Relaxed structures from a DFT study of Nb on La's site in LaAlO3 (R-3c)

They can include metastable forms and reference structures, such as a clean host or a free molecule. Learned potentials proposed many of the starting structures, and made any amorphous part.

A periodic cell (Al16La15NbO48, charge +2), relaxed in r2SCAN with forces of up to 0.13 eV/Å left:
80
Lattice="-5.3688 3.0997 8.7405 -5.3688 -3.0997 -8.7405 0 -6.1993 8.7405" pbc="T T T"
Nb -5.365 -3.098 -4.931
O -5.08 -4.51 -3.385
O -6.738 -2.638 -3.379
O -4.283 -2.142 -3.381
Al -5.367 -3.101 -2.064
La -5.347 -6.248 -1.072
O -6.589 -4.084 -1.083
O -3.908 -3.669 -1.083
O -5.604 -1.556 -1.08
La -8.101 -1.546 -1.071
La -2.653 -1.509 -1.071
Al -8.042 -4.673 0.015
Al -2.671 -4.632 0.016
Al -5.391 -0.002 0.016
O -5.146 -7.704 0.964
O -9.466 -0.989 0.966
O -1.49 -0.603 0.967
O -4.125 -5.231 1.07
O -7.837 -3.111 1.066
La -5.371 -3.101 1.133
O -4.142 -0.957 1.071
O -6.823 -5.646 1.202
O -2.432 -3.088 1.2
O -6.843 -0.567 1.202
Al -5.302 -6.257 2.161
Al -8.134 -1.583 2.16
Al -2.669 -1.467 2.16
O -3.854 -6.75 3.222
O -9.284 -2.594 3.223
O -2.967 0.027 3.228
O -6.328 -7.583 3.324
O -5.557 -4.706 3.312
La -2.701 -4.668 3.255
La -8.055 -4.627 3.253
O -3.885 -2.469 3.31
O -6.661 -2.141 3.309
O -1 -1.679 3.323
O -8.776 -0.037 3.323
La -5.349 -0.012 3.253
Al -2.718 -7.703 4.35
Al -10.679 -3.096 4.349
Al -2.705 1.495 4.349
Al -5.367 -3.103 4.382
O -7.802 -6.25 5.387
O -1.425 -3.624 5.385
O -6.883 0.58 5.389
O -2.539 -6.203 5.458
La -5.364 -6.115 5.507
O -9.474 -3.998 5.462
O -4.097 -3.989 5.479
O -6.771 -3.763 5.478
La -7.979 -1.606 5.506
O -5.239 -1.553 5.473
La -2.769 -1.595 5.505
O -4.093 0.904 5.462
Al -8.045 -4.667 6.543
Al -2.677 -4.635 6.543
Al -5.387 -0.005 6.543
O -9.31 -5.602 7.564
O -3.953 -5.57 7.641
O -1.234 -5.266 7.562
O -8.212 -3.098 7.643
O -3.94 -0.643 7.64
O -5.561 1.556 7.567
O -6.648 -5.305 7.658
La -5.364 -3.097 7.697
O -2.819 -3.112 7.662
O -6.637 -0.896 7.656
La -2.681 -4.674 9.801
La -8.076 -4.649 9.798
O -5.181 -4.648 9.823
O -6.805 -2.491 9.826
O -4.119 -2.166 9.826
La -5.351 0.007 9.797
Al -5.369 -3.102 10.906
O -6.628 -4.1 11.995
O -3.879 -3.699 11.996
O -5.6 -1.517 11.998
La -5.369 -3.103 14.197
Al -5.368 -3.101 17.471

A periodic cell (Al16La15NbO48, atomic moments summing to 1.6 μB), relaxed in r2SCAN with forces of up to 0.13 eV/Å left:
80
Lattice="-5.3688 3.0997 8.7405 -5.3688 -3.0997 -8.7405 0 -6.1993 8.7405" pbc="T T T"
Al -5.36 -3.097 -8.705
Nb -5.864 -3.162 -4.906
O -4.284 -2.333 -3.588
O -5.393 -4.631 -3.297
O -6.858 -2.447 -3.185
Al -5.343 -3.108 -2.127
O -3.852 -3.776 -1.237
O -5.303 -1.529 -1.153
La -5.35 -6.221 -1.084
La -8.079 -1.55 -1.064
La -2.652 -1.521 -1.083
O -6.547 -3.934 -0.946
Al -8.05 -4.658 0.01
O -5.37 -7.658 0.936
O -6.826 -0.759 0.932
O -1.515 -0.693 0.907
O -4.181 -5.285 0.971
O -8.093 -3.103 1.08
La -5.369 -3.102 1.118
O -2.627 -3.098 1.115
O -4.157 -0.859 1.209
O -9.49 -0.825 1.174
O -6.863 -5.495 1.272
Al -5.339 -6.259 2.181
Al -8.079 -1.527 2.19
Al -2.666 -1.538 2.162
O -3.797 -6.86 3.076
O -6.55 -2.304 3.129
La -2.685 -4.699 3.24
O -1.112 -2.054 3.187
O -5.366 -4.721 3.338
La -8.052 -4.606 3.267
O -7.855 -0.004 3.255
La -5.389 0.003 3.253
O -2.646 -0.001 3.287
O -6.464 -7.254 3.392
O -9.195 -2.438 3.41
O -3.858 -2.429 3.383
Al -8.086 1.525 4.316
Al -10.712 -3.092 4.352
Al -5.37 -3.11 4.371
O -1.491 -3.815 5.295
O -4.184 0.878 5.336
O -8.012 -6.189 5.415
O -6.848 -3.777 5.359
La -8.052 -1.53 5.428
O -5.39 -1.517 5.418
La -5.36 -6.186 5.458
O -2.795 -6.227 5.461
La -2.757 -1.626 5.496
O -9.543 -3.952 5.57
O -4.166 -3.905 5.612
O -6.9 0.723 5.611
Al -8.049 -4.647 6.545
Al -2.69 -4.656 6.55
Al -5.382 0 6.553
O -6.57 -5.363 7.519
O -1.211 -5.391 7.477
O -3.879 -0.721 7.506
O -9.254 -5.534 7.711
O -8.065 -3.11 7.654
La -5.408 -3.109 7.677
O -2.61 -3.101 7.65
O -5.342 1.529 7.66
O -3.886 -5.462 7.787
O -6.555 -0.866 7.765
Al -5.36 -6.2 8.734
Al -8.038 -1.551 8.739
O -4.176 -2.267 9.684
La -8.086 -4.707 9.837
La -2.636 -4.652 9.834
La -5.339 0.065 9.846
O -5.402 -4.672 9.854
O -6.858 -2.43 9.937
Al -5.37 -3.093 10.912
O -3.855 -3.778 11.874
O -5.371 -1.496 11.965
O -6.533 -3.907 12.184
Al -2.739 -4.615 13.105
La -5.387 -3.09 14.217

A periodic cell (Al16La15NbO48, charge -2, atomic moments summing to 1.7 μB), relaxed in r2SCAN with forces of up to 0.27 eV/Å left:
80
Lattice="-5.3688 3.0997 8.7405 -5.3688 -3.0997 -8.7405 0 -6.1993 8.7405" pbc="T T T"
Nb -6.098 -3.202 -5.368
Al -2.711 -1.572 -4.393
O -5.226 -4.628 -3.312
O -6.728 -2.344 -3.271
O -3.991 -2.162 -3.136
Al -5.344 -3.108 -2.199
O -6.672 -4.029 -1.151
La -5.356 -6.194 -1.1
O -3.993 -3.849 -1.094
La -8.049 -1.553 -1.085
La -2.671 -1.547 -1.116
O -5.511 -1.619 -1.016
Al -10.716 0.003 0.03
O -5.223 -7.631 0.924
O -7.907 -3.041 1.007
O -2.519 -3.046 0.977
O -9.327 -0.813 0.993
O -4.005 -0.813 1.036
O -6.74 -5.454 1.127
La -5.394 -3.115 1.067
O -4.051 -5.24 1.178
O -1.306 -0.661 1.224
O -6.681 -0.64 1.189
Al -2.722 -1.605 2.13
Al -5.347 -6.233 2.19
Al -8.079 -1.526 2.197
O -4.032 -2.491 3.13
O -6.66 -7.152 3.224
O -9.348 -2.524 3.186
O -3.936 -6.861 3.258
La -2.678 -4.662 3.278
La -8.038 -4.631 3.264
O -6.699 -2.321 3.275
O -1.343 -2.333 3.277
La -5.396 0.003 3.275
O -2.864 -0.04 3.322
O -5.514 -4.728 3.382
O -8.118 -0.062 3.357
Al -8.086 -7.69 4.394
Al -10.713 -3.092 4.371
Al -5.361 -3.098 4.369
O -5.209 -1.462 5.335
La -5.343 -6.26 5.416
O -7.883 -6.117 5.374
O -2.534 -6.135 5.373
O -9.378 -3.898 5.447
O -4.009 -3.885 5.434
La -8.088 -1.518 5.419
La -2.62 -1.53 5.436
O -6.715 0.761 5.466
O -4.042 0.964 5.55
O -1.314 -3.763 5.574
O -6.701 -3.701 5.578
Al -5.36 -0.005 6.548
Al -8.039 -4.642 6.561
Al -2.685 -4.649 6.556
O -9.403 -5.579 7.518
O -4.036 -5.574 7.518
O -6.688 -0.956 7.533
La -5.356 -3.1 7.645
O -3.997 -0.744 7.637
O -6.711 -5.408 7.667
O -1.355 -5.441 7.673
O -5.514 1.475 7.74
O -8.203 -3.182 7.757
O -2.812 -3.18 7.755
Al -5.358 -6.196 8.725
Al -8.04 -1.562 8.733
Al -2.686 -1.557 8.74
O -5.19 -4.589 9.743
O -6.729 -2.364 9.834
La -8.097 -4.685 9.878
La -2.634 -4.667 9.855
O -4.051 -2.148 9.915
La -5.348 0.067 9.865
Al -5.361 -3.092 10.916
O -6.665 -4.032 11.933
O -3.988 -3.803 12.02
O -5.505 -1.612 12.111
La -5.392 -3.087 14.208

A periodic cell (Al16La15NbO48, charge -1, atomic moments summing to 0.8 μB), relaxed in r2SCAN with forces of up to 0.25 eV/Å left:
80
Lattice="-5.3688 3.0997 8.7405 -5.3688 -3.0997 -8.7405 0 -6.1993 8.7405" pbc="T T T"
Al -5.348 -3.092 -8.677
Nb -6.115 -3.323 -5.163
Al -2.707 -1.568 -4.395
O -5.268 -4.498 -3.498
O -6.733 -2.323 -3.26
O -4.002 -2.133 -3.143
Al -5.339 -3.096 -2.191
O -6.653 -4.06 -1.169
O -3.989 -3.919 -1.17
La -5.328 -6.21 -1.078
La -8.05 -1.54 -1.082
La -2.683 -1.537 -1.138
O -5.475 -1.65 -0.986
O -5.185 -7.608 0.891
O -2.534 -2.991 0.925
O -7.901 -3.04 0.982
O -9.294 -0.797 0.978
O -3.976 -0.742 1.045
O -6.757 -5.478 1.147
La -5.403 -3.121 1.074
O -4.061 -5.209 1.178
O -6.66 -0.649 1.201
O -1.255 -0.585 1.364
Al -2.727 -1.587 2.13
Al -5.346 -6.266 2.194
Al -8.077 -1.53 2.19
O -9.366 -2.529 3.149
O -4.051 -2.505 3.104
O -6.626 -7.3 3.187
O -3.916 -6.864 3.244
La -8.049 -4.616 3.246
La -2.682 -4.67 3.27
O -6.712 -2.355 3.268
O -1.355 -2.349 3.266
La -5.398 -0.002 3.279
O -5.529 -4.772 3.404
O -8.082 -0.076 3.374
O -2.858 -0.08 3.38
Al -10.71 -3.104 4.361
Al -5.366 -3.106 4.363
O -7.899 -6.083 5.305
O -5.228 -1.452 5.321
La -5.349 -6.235 5.426
O -2.533 -6.115 5.364
O -3.997 -3.862 5.427
La -8.06 -1.51 5.406
O -9.365 -3.799 5.48
La -2.653 -1.547 5.466
O -6.719 0.784 5.488
O -6.685 -3.7 5.597
O -1.288 -3.741 5.604
O -4.053 0.993 5.565
Al -8.04 -4.64 6.556
Al -2.683 -4.645 6.557
Al -5.366 0.004 6.555
O -9.424 -5.585 7.481
O -4.057 -5.56 7.501
O -6.681 -0.968 7.532
O -6.727 -5.471 7.635
O -3.994 -0.749 7.621
O -1.383 -5.46 7.709
La -5.377 -3.102 7.65
O -8.159 -3.217 7.806
O -2.821 -3.182 7.757
O -5.535 1.468 7.79
Al -5.363 -6.199 8.72
Al -8.04 -1.558 8.73
Al -2.682 -1.559 8.735
O -5.239 -4.563 9.707
La -2.669 -4.649 9.829
La -5.348 0.044 9.845
La -8.081 -4.689 9.885
O -6.734 -2.305 9.875
O -4.059 -2.145 9.905
Al -5.365 -3.087 10.917
O -6.654 -4.035 11.937
O -3.972 -3.845 11.965
O -5.475 -1.631 12.149
Al -2.726 -4.592 13.121
La -5.401 -3.09 14.213

A periodic cell (Al16La15NbO48, charge +1, atomic moments summing to 0.8 μB), relaxed in r2SCAN with forces of up to 0.16 eV/Å left:
80
Lattice="-5.3688 3.0997 8.7405 -5.3688 -3.0997 -8.7405 0 -6.1993 8.7405" pbc="T T T"
Nb -5.211 -3.794 -5.754
Al -8.014 -1.559 -4.37
Al -2.756 -1.551 -4.372
O -5.254 -4.397 -3.68
O -6.756 -2.208 -3.16
O -3.998 -2.084 -3.079
Al -5.367 -3.057 -2.248
O -6.689 -4.069 -1.271
O -4.042 -3.958 -1.182
La -8.021 -1.554 -1.127
La -2.726 -1.52 -1.119
La -5.346 -6.218 -1.031
O -5.471 -1.668 -0.901
Al -5.368 -9.286 0
Al -8.031 -4.664 -0.014
O -2.556 -2.994 0.949
O -5.181 -7.696 1.043
O -6.673 -5.451 1.036
O -7.851 -3.037 0.996
La -5.329 -3.142 1.076
O -9.437 -0.836 1.142
O -3.934 -0.7 1.084
O -4.01 -5.272 1.178
O -6.694 -0.593 1.259
O -1.194 -0.602 1.39
Al -5.362 -6.229 2.215
Al -7.974 -1.574 2.152
Al -2.69 -1.542 2.192
O -9.458 -2.45 3.112
O -6.766 -7.014 3.186
O -4.017 -2.452 3.151
O -1.258 -2.302 3.235
O -3.997 -6.801 3.346
La -8.025 -4.692 3.286
O -5.539 -4.653 3.318
La -2.71 -4.691 3.286
O -6.751 -2.251 3.347
O -8.528 -0.093 3.347
La -5.296 0.011 3.298
O -2.768 -0.095 3.432
Al -5.359 -3.095 4.369
O -8.009 -6.087 5.349
La -5.399 -6.223 5.417
O -2.443 -6.129 5.395
O -3.983 -3.902 5.398
O -5.194 -1.51 5.39
O -6.732 0.679 5.373
O -9.38 -3.771 5.478
La -8.044 -1.546 5.476
La -2.678 -1.533 5.474
O -6.683 -3.753 5.578
O -1.309 -3.676 5.615
O -4.044 0.91 5.572
Al -5.375 -0.019 6.543
Al -8.055 -4.649 6.564
Al -2.683 -4.65 6.565
O -4.072 -5.572 7.486
O -6.701 -0.938 7.542
O -9.427 -5.572 7.556
La -5.358 -3.16 7.622
O -6.744 -5.487 7.653
O -2.855 -3.174 7.744
O -4.023 -0.754 7.682
O -5.559 1.487 7.742
O -1.393 -5.421 7.761
O -8.141 -3.205 7.777
Al -5.357 -6.195 8.744
Al -8.049 -1.566 8.719
O -5.236 -4.56 9.7
La -5.388 -0.117 9.728
La -8.057 -4.642 9.849
O -6.69 -2.304 9.846
La -2.661 -4.629 9.877
O -3.991 -2.184 9.971
Al -5.37 -3.13 10.929
O -6.749 -4.098 11.881
O -4.056 -3.929 12.023
O -5.501 -1.665 12.166
Al -5.383 -0.078 13.147
La -5.351 -3.153 14.208

A periodic cell (Al16La15NbO48, charge +2), relaxed in r2SCAN with forces of up to 0.12 eV/Å left:
80
Lattice="-5.3688 3.0997 8.7405 -5.3688 -3.0997 -8.7405 0 -6.1993 8.7405" pbc="T T T"
Nb -5.652 -3.284 -5.246
O -5.14 -4.484 -3.541
O -6.654 -2.57 -3.472
O -4.047 -2.076 -3.109
Al -5.341 -3.106 -2.171
O -6.677 -4.086 -1.221
O -4.011 -3.836 -1.084
La -8.057 -1.576 -1.119
La -2.717 -1.557 -1.122
La -5.345 -6.259 -1.042
O -5.594 -1.625 -1.014
Al -10.662 -0.001 0.029
Al -5.374 -0.016 0.01
O -9.262 -0.96 0.81
O -5.027 -7.658 0.937
O -7.79 -3.148 1.047
O -3.925 -0.832 0.999
O -6.742 -5.632 1.093
La -5.36 -3.136 1.081
O -2.431 -3.02 1.074
O -4.041 -5.214 1.179
O -6.705 -0.632 1.315
O -1.029 -0.555 1.578
Al -8.131 -1.641 2.109
Al -5.301 -6.261 2.178
Al -2.702 -1.563 2.22
O -9.451 -2.591 3.05
O -6.446 -7.518 3.187
La -8.089 -4.643 3.25
O -4.067 -2.482 3.158
O -9.114 -0.01 3.242
O -5.653 -4.7 3.306
La -2.696 -4.662 3.269
O -2.886 -0.074 3.342
La -5.343 -0.036 3.297
O -3.932 -6.687 3.375
O -6.835 -2.161 3.41
O -1.307 -2.09 3.447
Al -2.759 -7.679 4.411
Al -5.399 -3.122 4.378
Al -2.695 1.492 4.362
O -6.808 0.572 5.313
O -7.808 -6.235 5.358
O -3.993 -3.975 5.37
O -9.357 -3.915 5.381
O -5.194 -1.561 5.441
La -5.357 -6.165 5.456
O -2.411 -6.174 5.475
La -8.04 -1.6 5.5
La -2.747 -1.633 5.548
O -6.685 -3.781 5.589
O -1.286 -3.724 5.614
O -4.045 0.893 5.557
Al -8.044 -4.681 6.543
Al -2.673 -4.675 6.584
Al -5.398 -0.035 6.552
O -9.437 -5.59 7.437
O -4.071 -5.57 7.52
O -6.709 -0.946 7.561
O -6.753 -5.411 7.726
O -8.223 -3.165 7.701
O -2.883 -3.157 7.688
La -5.384 -3.144 7.672
O -4.013 -0.706 7.698
O -5.641 1.504 7.685
O -1.396 -5.408 7.846
Al -8.043 -1.566 8.744
Al -2.674 -1.604 8.748
La -8.027 -4.673 9.817
La -2.681 -4.678 9.84
O -5.182 -4.637 9.778
O -6.727 -2.427 9.799
La -5.353 -0.046 9.767
O -4.048 -2.203 9.919
Al -5.377 -3.138 10.917
O -6.734 -4.162 11.913
O -3.955 -3.811 12.034
O -5.606 -1.637 12.093
Al -5.345 -0.045 13.097
La -5.353 -3.119 14.201

A periodic cell (Al40La39NbO120, charge +2), relaxed in r2SCAN:
200
Lattice="-2.6844 -4.6495 13.1107 8.0532 7.7492 8.7405 -13.4219 1.5498 4.3702" pbc="T T T"
O -2.983 0.026 3.245
O -0.964 1.721 3.325
O 1.51 2.58 3.256
Nb -0.004 0.001 3.788
Al -13.421 1.547 4.384
Al -2.707 1.498 4.358
Al -8.059 1.561 4.39
O -1.368 0.468 5.348
O 1.082 0.953 5.35
O -2.424 3.048 5.411
O -6.791 0.653 5.48
O -4.076 0.923 5.493
La -5.372 3.108 5.459
O 2.845 3.061 5.514
La 0.009 3.193 5.494
O -9.517 0.993 5.573
Al -5.372 0 6.565
Al -2.676 4.648 6.554
Al 2.691 4.658 6.572
Al -0.004 0.002 6.654
O -1.252 -0.948 7.623
O -3.949 -0.649 7.643
La -7.994 1.541 7.646
O -0.203 1.554 7.63
O -9.336 3.62 7.621
O -3.94 3.715 7.623
O -6.637 4.003 7.645
O -1.266 4.019 7.649
La 5.381 6.211 7.642
O -6.649 -0.904 7.652
O -9.365 -0.543 7.697
O -11.463 1.529 7.692
O -5.512 1.544 7.662
La -2.726 1.564 7.702
O 1.417 3.737 7.651
O 4.108 4.045 7.703
Al -2.69 -1.559 8.741
Al -8.057 -1.544 8.747
Al -10.774 3.147 8.733
Al -5.377 3.101 8.745
Al -0.012 3.105 8.746
O -13.146 0.138 9.716
O 6.564 7.139 9.737
O -1.425 -2.451 9.833
O -4.119 -2.184 9.821
O -2.528 0.01 9.812
O -9.581 2.115 9.777
O -4.119 2.177 9.844
O 1.256 2.178 9.823
O -6.825 2.468 9.822
O -1.435 2.474 9.832
O -5.206 4.645 9.826
La -8.047 4.661 9.838
La -2.679 4.659 9.842
O 0.165 4.655 9.828
La 2.676 4.653 9.835
O -1.422 6.843 9.837
O 3.917 6.786 9.82
La -10.671 -0.058 9.863
O -7.896 -0.009 9.855
La -5.374 -0.016 9.855
La -0.009 -0.001 9.877
O 1.248 7.127 9.85
Al -8.062 1.545 10.922
Al -2.685 1.547 10.937
Al 2.675 1.542 10.929
Al -5.372 6.201 10.915
Al -0.006 6.197 10.932
Al 5.374 6.278 10.907
O -3.934 -3.73 11.981
La -8.04 -1.563 12.037
La -2.685 -1.574 12.013
O -0.158 -1.558 12.027
O -10.898 -1.546 12.022
O -5.523 -1.549 12.023
O -9.309 0.636 12.026
O 1.419 0.633 12.018
O -11.98 0.944 11.995
O -6.619 0.932 12.016
O -1.248 0.918 11.999
O -8.254 3.114 11.976
La -5.37 3.101 12.022
O -2.857 3.091 12.028
La 0.001 3.101 12.02
O 2.541 3.103 12.012
O -6.642 5.288 12.012
O -1.254 5.263 12.003
O -3.949 5.565 12.018
O 1.448 5.557 12.008
La 2.65 7.746 12.008
O -5.547 7.753 11.98
La -2.698 7.754 12.011
O -3.927 0.607 12.054
La -10.71 3.121 12.067
O 4.211 5.277 12.067
O -0.178 7.738 12.072
Al -10.736 0.003 13.117
Al -5.371 -0.013 13.127
Al -0.004 0.003 13.114
Al -2.677 4.649 13.108
Al 2.689 4.642 13.115
Al -8.038 4.659 13.123
O -2.462 -3.058 14.108
O -4.096 8.311 14.104
La -10.735 -3.095 14.212
O -7.881 -3.106 14.213
La -5.356 -3.134 14.181
O -9.483 -0.918 14.216
O -12.17 -0.625 14.195
O -6.817 -0.622 14.182
O -1.45 -0.59 14.189
La -8.059 1.537 14.193
O -5.196 1.536 14.217
La 2.677 1.542 14.21
O -10.582 1.552 14.2
La -2.688 1.552 14.193
O 0.167 1.553 14.2
O -6.795 3.695 14.161
O -1.421 3.727 14.196
O 3.938 3.736 14.216
O -9.473 4.008 14.2
O -4.106 4.026 14.215
O 1.261 4.012 14.201
La -5.345 6.227 14.174
O -2.467 6.199 14.185
La 0.007 6.195 14.204
O 2.821 6.203 14.205
La 5.283 6.164 14.231
O -4.15 -0.994 14.309
O -7.803 6.193 14.315
Al -13.423 -1.554 15.294
Al -8.034 -1.551 15.293
Al -2.62 -1.593 15.278
Al -5.385 3.122 15.283
Al -0.005 3.101 15.286
Al -2.757 7.712 15.275
O -14.677 -2.485 16.351
O -9.282 -2.473 16.399
O -11.99 -2.2 16.381
O -6.524 -2.145 16.361
O -2.913 -0.075 16.431
La -10.732 -0.001 16.393
O -8.2 -0.007 16.396
La 0.009 0.039 16.376
La -5.397 0.063 16.375
O -6.648 2.211 16.383
O -1.296 2.174 16.37
O -9.331 2.444 16.392
O -3.98 2.475 16.406
O 1.401 2.458 16.396
La -8.095 4.595 16.382
La -2.667 4.618 16.372
La 2.667 4.638 16.406
O 5.203 4.64 16.388
O -5.622 4.722 16.354
O -0.175 4.669 16.376
O -3.9 6.7 16.352
O -6.374 7.607 16.433
Al -8.057 1.549 17.485
Al 2.678 1.539 17.482
Al -2.7 1.551 17.486
Al -5.315 6.207 17.464
La -13.453 -1.542 18.548
O -10.549 -1.53 18.547
O -6.799 5.679 18.514
O -12.168 0.633 18.581
O -6.774 0.624 18.563
O -1.413 0.648 18.567
O -9.467 0.925 18.588
O -4.102 0.919 18.591
O 1.261 0.893 18.579
O -7.877 3.118 18.563
La -5.368 3.096 18.584
O -2.535 3.107 18.57
La -0.006 3.096 18.588
O 2.832 3.09 18.57
O -4.136 5.314 18.605
O 1.259 5.282 18.574
O -1.419 5.546 18.576
Al -10.748 -0.017 19.66
Al -2.687 4.643 19.674
Al 2.685 4.646 19.662
Al -8.063 4.654 19.662
O -9.327 3.718 20.746
O -6.621 4.029 20.721
O -10.922 1.517 20.768
La -8.061 1.55 20.758
O -5.538 1.55 20.756
La -2.689 1.566 20.778
O -0.185 1.561 20.752
O -3.95 3.735 20.756
O 1.422 3.739 20.766
O -1.266 4.016 20.768
La -5.371 6.162 20.806
Al -5.372 3.096 21.846
Al -0.005 3.095 21.855
O -9.477 2.17 22.924
O -6.792 2.469 22.931
O -5.207 4.666 22.91
La -8.064 4.646 22.96

A periodic cell (Al40La39NbO120, atomic moments summing to 1.6 μB), relaxed in r2SCAN:
200
Lattice="-2.6844 -4.6495 13.1107 8.0532 7.7492 8.7405 -13.4219 1.5498 4.3702" pbc="T T T"
O 1.547 2.509 3.152
O -2.689 -0.004 3.274
O -1.099 2.02 3.362
Nb -0.481 -0.055 3.812
Al -13.412 1.544 4.384
Al -8.046 1.543 4.35
Al -2.723 1.585 4.362
O 1.089 0.835 5.208
O -9.495 0.867 5.355
O -4.154 0.913 5.369
O -2.546 3.105 5.421
La 0.027 3.121 5.441
O -6.824 0.641 5.507
O -1.489 0.618 5.529
O -7.949 3.087 5.451
La -5.391 3.11 5.458
O 2.726 3.055 5.48
Al -10.756 0.011 6.544
Al -5.369 -0.002 6.54
Al 2.69 4.642 6.545
Al 0.021 -0.007 6.598
O -9.249 -0.685 7.548
O -3.887 -0.646 7.562
O -10.683 1.541 7.612
La -8.071 1.542 7.622
O -5.453 1.539 7.636
O -0.067 1.558 7.601
O -6.573 3.999 7.564
O -1.216 3.997 7.575
O 4.149 3.987 7.59
La 5.395 6.195 7.619
O -6.572 -0.921 7.694
O -1.191 -0.906 7.71
La -2.694 1.556 7.665
O -3.895 3.729 7.679
O -9.242 3.769 7.733
O 1.467 3.768 7.707
Al -2.678 -1.556 8.73
Al -10.77 3.072 8.682
Al -5.372 3.093 8.724
Al 0.008 3.1 8.723
O -4.153 -2.204 9.741
O -1.459 2.436 9.745
O 6.55 7.074 9.665
O -13.345 0.028 9.779
La -10.745 0.011 9.76
O -7.956 0.006 9.801
La -5.375 -0.009 9.821
O -2.583 0 9.809
La 0 -0.004 9.847
O -6.848 2.455 9.751
La -8.068 4.64 9.812
O -5.258 4.643 9.811
La -2.681 4.65 9.821
O 0.105 4.639 9.825
La 2.688 4.65 9.818
O 1.238 7.084 9.75
O -1.463 -2.46 9.872
O -9.567 2.199 9.915
O -4.147 2.188 9.877
O 1.227 2.192 9.872
O -1.445 6.844 9.862
O 3.908 6.846 9.906
Al -8.058 1.543 10.908
Al -2.682 1.54 10.916
Al -5.36 6.192 10.908
Al 0.01 6.192 10.904
Al 5.398 6.201 10.888
O -3.894 -3.767 11.907
O -11.923 0.914 11.899
O -6.576 0.895 11.931
O -1.208 0.901 11.934
O -3.899 5.537 11.937
O 1.485 5.544 11.938
O -10.844 -1.561 12.011
La -8.045 -1.56 12.002
O -5.453 -1.561 12.01
La -2.672 -1.572 12.011
O -0.102 -1.557 11.999
La -10.698 3.117 12.025
O -8.15 3.093 12.003
La -5.365 3.103 12.008
O -2.777 3.092 11.999
La 0.007 3.097 12.006
O 2.592 3.095 12.001
O -5.452 7.741 11.986
La -2.677 7.747 12.01
O -0.06 7.744 11.986
La 2.673 7.741 11.997
O -9.251 0.63 12.071
O -3.892 0.632 12.077
O 1.468 0.634 12.053
O -6.587 5.298 12.057
O -1.213 5.298 12.054
O 4.193 5.298 12.076
Al -10.727 -0.004 13.084
Al -5.364 -0.014 13.101
Al 0.002 -0.015 13.1
Al -8.029 4.647 13.102
Al -2.68 4.644 13.092
Al 2.689 4.641 13.094
O -2.576 -3.041 14.078
O -12.207 -0.63 14.115
O -6.843 -0.641 14.115
O -1.478 -0.612 14.13
O -9.506 3.995 14.135
O -4.138 3.998 14.132
O 1.234 3.999 14.135
O -7.947 -3.106 14.19
La -5.318 -3.131 14.178
O -10.631 1.548 14.177
La -8.054 1.538 14.18
O -5.263 1.542 14.19
La -2.686 1.535 14.191
O 0.125 1.549 14.174
La 2.683 1.537 14.187
O -6.827 3.721 14.23
O -1.446 3.743 14.235
O 3.913 3.747 14.245
La 5.315 6.135 14.227
O -7.918 6.176 14.231
O -2.578 6.19 14.175
La -0.014 6.202 14.191
O 2.794 6.198 14.182
La -5.329 6.259 14.196
O -4.105 8.392 14.2
O -9.521 -0.913 14.254
O -4.17 -0.924 14.306
Al -13.415 -1.556 15.278
Al -8.037 -1.555 15.272
Al -2.655 -1.608 15.287
Al -10.736 3.09 15.28
Al -5.367 3.112 15.269
Al 0.006 3.086 15.274
O -11.935 -2.205 16.291
O -6.536 -2.199 16.282
O -9.277 2.442 16.319
O -3.923 2.443 16.324
O 1.46 2.435 16.317
O -5.501 4.676 16.349
O -6.489 7.255 16.311
O -14.628 -2.474 16.401
O -9.243 -2.456 16.444
La -10.737 -0.014 16.374
O -8.138 -0.008 16.371
La -5.369 0.04 16.362
O -2.819 -0.049 16.412
La 0.021 -0.009 16.357
O -6.596 2.209 16.427
O -1.236 2.169 16.403
La -8.056 4.613 16.366
La -2.658 4.642 16.36
O -0.091 4.62 16.388
La 2.679 4.63 16.381
O 5.28 4.652 16.36
O -3.846 6.783 16.436
Al -5.343 6.2 17.446
Al -8.05 1.541 17.465
Al -2.683 1.544 17.466
Al 2.691 1.538 17.459
Al 0.004 6.191 17.464
O -9.51 0.883 18.491
O -4.135 0.916 18.52
O 1.234 0.856 18.491
O -2.569 3.109 18.54
O -6.834 5.559 18.47
O -1.461 5.56 18.503
La -13.474 -1.609 18.59
O -12.201 0.633 18.616
O -6.82 0.642 18.61
O -1.449 0.662 18.619
O -7.95 3.091 18.56
La -5.363 3.099 18.559
La 0.003 3.082 18.558
O 2.77 3.087 18.551
O -4.16 5.305 18.625
O 1.223 5.298 18.625
Al -10.74 -0.01 19.65
Al -5.359 -0.001 19.649
Al -8.048 4.639 19.647
Al 2.69 4.641 19.649
Al -2.677 4.654 19.643
La -8.048 1.546 20.746
O -5.476 1.542 20.745
La -2.671 1.548 20.744
O -0.074 1.549 20.742
O -10.814 1.555 20.723
O -6.582 4.001 20.673
O -1.215 3.992 20.681
O -3.902 3.732 20.779
O 1.475 3.742 20.806
O -9.271 3.754 20.799
La -5.356 6.176 20.761
Al -5.36 3.091 21.83
Al 0.017 3.097 21.836
O -6.817 2.448 22.866
La -8.05 4.64 22.948
La -2.676 4.641 22.919
O -5.248 4.656 22.899
O -9.502 2.192 22.973
